Computed values

Calculations on rhombohedral Y5Th3O13 (yttrium thorium oxide) (R-3) with BEEF-vdW (remark: the magnetic order is undecided) yield a largest atomic moment of 0.05 μB, a magnetisation of 0.04 T and a size of the spin polarisation at Fermi level of 100 %.
Calculations on cubic Fe2AlGe (iron aluminum germanide) (Fm-3m) with DFT-r2SCAN yield a largest atomic moment of 1.17 μB, a magnetisation of 0.00 T, a size of the spin polarisation at Fermi level of 0.00 % and a lead of parallel spins over the best other order of -18 meV per magnetic atom.
Calculations on rhombohedral Ba5P3 (barium phosphide) (R-3m) with r²SCAN+rVV10 (remark: the magnetic order is undecided) yield a largest atomic moment of 0.04 μB, a magnetisation of 0.03 T and a size of the spin polarisation at Fermi level of 76 %.
With DFT-r2SCAN, we obtain for tetragonal Ba3Ir2O7 (barium iridium oxide) (I4/mmm) a largest atomic moment of 0.36 μB, a magnetisation of 0.00 T, a size of the spin polarisation at Fermi level of 0.00 % and a lead of parallel spins over the best other order of -6 meV per magnetic atom.
Calculations on trigonal Y2FeGaO6 (yttrium iron gallium oxide) (P31m) with DFT-r2SCAN yield a largest atomic moment of 3.71 μB, a magnetisation of 0.00 T and a lead of parallel spins over the best other order of -206 meV per magnetic atom.
Calculations on cubic Mg3NiO4 (magnesium nickel oxide) (Pm-3m) with r²SCAN+U yield a largest atomic moment of 1.65 μB, a magnetisation of 0.00 T and a lead of parallel spins over the best other order of -138 meV per magnetic atom.
With DFT-r2SCAN, we obtain for rhombohedral NiSn(BO3)2 (R-3) (remark: the magnetic order is undecided) a largest atomic moment of 1.70 μB, a magnetisation of 0.00 T and a lead of parallel spins over the best other order of 0.0 meV per magnetic atom.
Calculations on orthorhombic Y3FeO6 (yttrium iron oxide) (Cmc21) with r²SCANh yield a largest atomic moment of 3.72 μB, a magnetisation of 0.44 T and a lead of parallel spins over the best other order of 1 meV per magnetic atom.
With r²SCAN+U, we obtain for NiMnFeSb2(PO4)6 (P1) a largest atomic moment of 4.01 μB, a magnetisation of 0.00 T and a lead of parallel spins over the best other order of -1.3 meV per magnetic atom.
Calculations on tetragonal Ba2Y2Sc6Zn2In2O3 (I4/mmm) with DFT-r2SCAN (remark: the magnetic order is undecided) yield a largest atomic moment of 0.13 μB, a magnetisation of 0.06 T and a size of the spin polarisation at Fermi level of 57 %.
Calculations on monoclinic cupric oxide with r²SCAN+U yield a largest atomic moment of 0.64 μB and a magnetisation of 0.00 T. Experimentally, it has an ordered moment of 0.65 μB (for Cu).
Calculations on triclinic Gd7Cu16ZnO32 (gadolinium copper zinc oxide) (P1) with r²SCAN+U (remark: the magnetic order is undecided) yield a largest atomic moment of 6.89 μB, a magnetisation of 0.15 T and a lead of parallel spins over the best other order of -1 meV per magnetic atom.
With DFT-r2SCAN, we obtain for triclinic NaHg11Zn5RuO18 (P1) (remark: the magnetic order is undecided) a largest atomic moment of 0.41 μB, a magnetisation of 0.02 T and a lead of parallel spins over the best other order of 0.0 meV per magnetic atom.
Calculations on LiNbO3-type manganese titanate with DFT-HSE06 yield a largest atomic moment of 4.18 μB, a magnetisation of 0.00 T and a lead of parallel spins over the best other order of -25 meV per magnetic atom. Experiment gives it an ordered moment of 3.9 μB (for Mn, 2 K, neutron diffraction).
Calculations on orthorhombic HfSb (hafnium antimonide) (Cmcm) with DFT-r2SCAN (remark: the magnetic order is undecided) yield a largest atomic moment of 0.43 μB, a magnetisation of 0.00 T, a size of the spin polarisation at Fermi level of 0.00 % and a lead of parallel spins over the best other order of -1 meV per magnetic atom.
With DFT-r2SCAN, we obtain for trigonal Li2Ta7Se12 (lithium tantalum selenide) (P-31m) (remark: the magnetic order is undecided) a largest atomic moment of 0.83 μB, a magnetisation of 0.04 T, a size of the spin polarisation at Fermi level of 57 % and a lead of parallel spins over the best other order of 0.0 meV per magnetic atom.
Calculations on orthorhombic Y2InN (yttrium indium nitride) (Cmcm) with DFT-r2SCAN (remark: the magnetic order is undecided) yield a largest atomic moment of 0.09 μB, a magnetisation of 0.09 T and a size of the spin polarisation at Fermi level of 4 %.
Calculations on monoclinic Ti8O15 (titanium oxide) (C2/m) with DFT-r2SCAN yield a largest atomic moment of 0.45 μB, a magnetisation of 0.02 T, a size of the spin polarisation at Fermi level of 61 % and a lead of parallel spins over the best other order of -20 meV per magnetic atom.
With r²SCAN+U, we obtain for orthorhombic dicalcium ferrite (Ca2Fe2O5) (Pbam) a largest atomic moment of 3.73 μB, a magnetisation of 0.00 T and a lead of parallel spins over the best other order of -291 meV per magnetic atom. Experimentally, Ca2Fe2O5 (Pnma) has an ordered moment of 4.5 μB (for Fe, 4.2 K).
With DFT-r2SCAN, we obtain for monoclinic Fe2AlB2 (iron aluminum boride) (P2/m) a largest atomic moment of 1.59 μB, a magnetisation of 0.79 T, a size of the spin polarisation at Fermi level of 81 % and a lead of parallel spins over the best other order of 16 meV per magnetic atom. When Fe2AlB2 (Cmmm) is measured, the net moment is 0.48 μB/atom (at 2 K, by magnetometry, on a single crystal). When Fe2AlB2 (orthorhombic Fe2AlB2 type, Cmmm) is measured, the ordered moment is 1 μB (powder, for Fe, magnetometry).
With DFT-r2SCAN, we obtain for Gd2Y3Sc27O48 (R-3) (remark: the magnetic order is undecided) a largest atomic moment of 6.83 μB, a magnetisation of 0.16 T and a lead of parallel spins over the best other order of 0.0 meV per magnetic atom.
Calculations on hexagonal La3NiInS7 (lanthanum nickel indium sulfide) (P63) with DFT-r2SCAN yield a largest atomic moment of 1.41 μB, a magnetisation of 0.00 T and a lead of parallel spins over the best other order of -14 meV per magnetic atom.
Calculations on orthorhombic Ca2BiRu2O7 (calcium bismuth ruthenium oxide) (Cmc21) with r²SCAN+rVV10 (remark: the magnetic order is undecided) yield a largest atomic moment of 0.84 μB, a magnetisation of 0.00 T, a size of the spin polarisation at Fermi level of 0.00 % and a lead of parallel spins over the best other order of -2 meV per magnetic atom.
Calculations on orthorhombic K24Ir8O33 (potassium iridium oxide) (Fmm2) with DFT-r2SCAN (remark: the magnetic order is undecided) yield a largest atomic moment of 0.66 μB, a magnetisation of 0.04 T and a lead of parallel spins over the best other order of -1 meV per magnetic atom.
Calculations on CoPd2Pt2 (P2/m) with DFT-r2SCAN yield a largest atomic moment of 2.29 μB, a magnetisation of 0.57 T, a size of the spin polarisation at Fermi level of 41 % and a lead of parallel spins over the best other order of 22 meV per magnetic atom.
With DFT-r2SCAN, we obtain for orthorhombic intermetallic TiAu (Cmcm) a largest atomic moment of 0.91 μB, a magnetisation of 0.00 T, a size of the spin polarisation at Fermi level of 0.00 % and a lead of parallel spins over the best other order of -9 meV per magnetic atom. Experiment gives TiAu (orthorhombic Pmma) an ordered moment of 0.15 μB (for Ti, neutron diffraction).
With r²SCAN+U, we obtain for crednerite CuMnO2 a largest atomic moment of 3.39 μB, a magnetisation of 0.00 T and a lead of parallel spins over the best other order of -26 meV per magnetic atom. Measurements on CuMnO2 (C2/m) find an ordered moment of 3.03 μB (for Mn, roughly, at 4 K, by neutron diffraction, on a powder).
With DFT-r2SCAN, we obtain for orthorhombic intermetallic Fe3RuOs4 (Amm2) a largest atomic moment of 2.54 μB, a magnetisation of 0.00 T, a size of the spin polarisation at Fermi level of 0.00 % and a lead of parallel spins over the best other order of -197 meV per magnetic atom.
Calculations on triclinic YTi3O6 (yttrium titanium oxide) (P-1) with DFT-r2SCAN yield a largest atomic moment of 0.47 μB, a magnetisation of 0.00 T and a lead of parallel spins over the best other order of -5 meV per magnetic atom.
With DFT-r2SCAN, we obtain for orthorhombic intermetallic DyCo2In (Pmma) (remark: 4f moments left out; the magnetic order is undecided) a largest atomic moment of 1.90 μB, a magnetisation of 0.00 T, a size of the spin polarisation at Fermi level of 0.00 % and a lead of parallel spins over the best other order of -2 meV per magnetic atom.
Calculations on monoclinic trivanadium tetrasulfide (V3S4) (C2/m) with DFT-r2SCAN yield a largest atomic moment of 1.84 μB, a magnetisation of 0.00 T and a lead of parallel spins over the best other order of -107 meV per magnetic atom.
Calculations on tetragonal Cu2FeInSe4 (copper iron indium selenide) (I-42m) with r²SCAN+rVV10 yield a largest atomic moment of 3.51 μB, a magnetisation of 0.00 T and a lead of parallel spins over the best other order of -66 meV per magnetic atom.